First-principles data

A sheet of Al2InGaTeSe3 (-1% biaxial strain in its plane) was studied in LDA, where its mean distance to the nearest neighbour equals 2.464 Å, its height between the outermost atoms equals 5.144 Å, its shortest distance from Ga to its first shell of neighbours equals 2.486 Å and its longest distance from Ga to its first shell of neighbours equals 2.626 Å.
2H-SiC in P63mc (started as wurtzite) was studied in GFN1-xTB (tight binding), where its computed smallest direct gap equals 4.221 eV. When SiC (3C, F-43m) is measured, the smallest direct gap is 6.0 eV (298 K).
Within PET-MAD-S 1.6 (machine-learned potential), SnSi$_{2}$ in I$\bar{4}$m2, #119 ((110) plane strained biaxially by +0.8%) (remark: without LO-TO splitting) is found to have a highest zone-center phonon of 437 cm-1.
CuMg$_{2}$ in P6$_{2}$22, #180 (+2% strain along the [1$\bar{1}$00] axis, no transverse cell relaxation) was studied in r²SCAN, where its mean distance to the nearest neighbour equals 2.690 Å, its shortest distance from Cu to its first shell of neighbours equals 2.610 Å and its longest distance from Cu to its first shell of neighbours equals 2.746 Å.
Within PBE, C11b niobium disilicide is found to have a density of states within about 0.2 eV of the Fermi level of 0.315 states/eV per atom.
TiHfSi$_{2}$ in R$\bar{3}$m, #166 was studied in r²SCAN, where its formation energy equals -0.53 eV/atom.
CrHfSb$_{2}$ in P$\bar{3}$m1, #164 was studied in PW91 (remark: not the ground state), where its magnetic moment equals 0.82 μB/atom.
HfZrC2 in P4/mmm (-3.6% uniaxial strain along [001]) was studied in PBEsol, where its mean transverse strain equals 0.660 %.
Within rev-vdW-DF2, K3BaSe2Br in P4/mmm is found to have an elastic Debye temperature of 186.3 K.
Within rev-vdW-DF2, PdPtSe$_{2}$S$_{2}$ in P2$_{1}$, #4 (+3% strain along the [100] axis, no transverse cell relaxation) is found to have an energy relative to the unstrained cell of 9.149 meV/atom and a uniaxial stress, positive in tension of 4.664 GPa.
CuLi$_{2}$ClBr$_{2}$ in P3m1, #156 was studied in PBE, where its electron effective mass equals 0.33 m_e.
Within PBE+D3(BJ), Sn$_{2}$S$_{3}$Se in P2$_{1}$/m, #11 is found to have a density of 4.923 g/cm³, a mean distance to the nearest neighbour of 2.604 Å, a lattice constant a of 6.414 Å, a lattice constant b of 3.708 Å, a lattice constant c of 11.70 Å and a β of the conventional cell of 90.05 °.
Within PBE, FeCr$_{3}$O$_{6}$ in R3, #146 (under biaxial strain of -3% in the (0001) plane, other dimensions fixed) (remark: doubtful) is found to have an energy relative to the unstrained cell of 26.79 meV/atom.
Within PET-OMat-S (machine-learned potential), NiIrFe$_{2}$ in P4/mmm, #123 is found to have a formation energy of 0.03 eV/atom.
antiperovskite Na$_{3}$OCl ((111) plane strained biaxially by +2%) was studied in HSE06@PBE, where its computed smallest direct gap equals 3.541 eV.
LiFe6P4 in P-6m2 was studied in LDA (remark: doubtful: it relaxed to a cell whose proportions differ from the given one's by over 8%), where its density of states within about 0.4 eV of the Fermi level equals 1.006 states/eV per atom and its largest spin moment on one atom equals 0.000 μB.
Al$_{3}$In$_{3}$N$_{4}$P$_{2}$ in P3m1, #156 (at 9 gigapascals) was studied in PBE, where its volume equals 15.2 Å³/atom.
Within PBE+D3(BJ), BiSbSeTe$_{2}$ in R3m, #160 ((0001) plane strained biaxially by +1.2%) is found to have a strain normal to the (0001) plane of -1.333 %.
HgPbSeTe in P6$_{3}$mc, #186 ((0001) plane strained biaxially by +1.6%) was studied in PBE+D3(BJ), where its volume equals 35.8 Å³/atom.
Within HSEsol, a 2D slab of ScTeCl is found to have a computed smallest direct gap of 2.329 eV.
Within PET-OMat-S (machine-learned potential), FeBi$_{2}$ScO$_{6}$ in R3, #146 (under biaxial strain of +2.25% in the (0001) plane, other dimensions fixed) (remark: not the ground state) is found to have a lowest optical phonon at the zone centre (negative if imaginary) of 68.92 cm⁻¹.
L10 PtFe in P4/mmm was studied in PBEsol, where its volume equals 13.7 Å³/atom. Experiment gives it a volume of 13.70 Å³/atom (diffraction).
Within LDA+SOC, Al$_{2}$Th in P6/mmm, #191 is found to have a formation energy of -0.43 eV/atom. As measured, it has a formation enthalpy of -140 kJ/mol (298 K, direct synthesis calorimetry).
Hf$_{5}$CN$_{4}$ in R$\bar{3}$m, #166 was studied in MACE-MPA-0 (machine-learned potential), where its formation energy equals -1.68 eV/atom.